Calculated properties

[r²SCAN] L12 Ni3Sn (Pm-3m): formation energy = -0.15 eV/atom; vs measured: Ni3Sn (P63/mmc): formation enthalpy = -93.8 kJ/mol, or -0.243 eV per atom
[WC] rock-salt HfC (Fm-3m): formation energy = -1.08 eV/atom; vs measured: formation enthalpy = -230.3 kJ/mol, or -1.193 eV/atom (B1, 298 K)
[PET-OMat-S (machine-learned potential)] B2 PtSc: formation energy = -1.21 eV/atom; vs measured: formation enthalpy = -209.6 kJ/mol
[WC] HfZr2C (P63/mmc) (remark: doubtful: it includes the strain energy of another functional's geometry): formation energy = -0.50 eV/atom
[revPBE] Ta2VNbC2 (P3m1): formation energy = -0.56 eV/atom
[SCAN] W2CaSrO8 (I-4) (remark: doubtful: it includes the strain energy of another functional's geometry): formation energy = -2.88 eV/atom
[PBE] YGaN2 (P-4m2): formation energy = -0.76 eV/atom
[r²SCAN] ordered In0.5Al0.5N (P3m1): formation energy = -0.73 eV/atom
[WC] TaZrC2 (P4/mmm): formation energy = -0.83 eV/atom
[PET-OMAD-S (machine-learned potential)] ordered CdTe0.25S0.75 (Cm): formation energy = -0.54 eV/atom
[PET-MAD-S 1.6 (machine-learned potential)] MgPd3 (I4/mmm): formation energy = -0.46 eV/atom
[PBEsol] Cd2LaGe2 (P-3m1): formation energy = -0.38 eV/atom